DFT results

According to DFT (PBE), MnFeCo (space group I4mm) (under +3.38% shear between [100] and [001]) (remark: doubtful) has a net magnetic moment of 0.5 μB/atom. According to DFT (PBE), RuCu2Co3 (space group P3m1) has a net magnetic moment of 0.7 μB/atom. At the DFT (PBE) level, FePtNi (space group P3m1) (at the lattice parameters of FeCoNi) shows a net magnetic moment of 1.1 μB/atom. According to optB86b-vdW, CrSb2 (space group Pnn2) has a net magnetic moment of 0.0 μB/atom. In the lab, CrSb2 (I4/mcm) shows a saturation moment per atom of 0.4 μB (saturation moment). At the mBJ level, Bi2FeAlO6 (space group R3) (remark: not the ground state) shows a net magnetic moment of 0.5 μB/atom. According to revPBE, Fe6SnPb2Si3 (space group P3m1) has a net magnetic moment of 0.6 μB/atom. At the PBE+rVV10L level, WVS2Se2 (space group P3m1) shows a net magnetic moment of 0.1 μB/atom. According to DFT (PBEsol), CoAl7 (space group P-6m2) has a net magnetic moment of 0.0 μB/atom.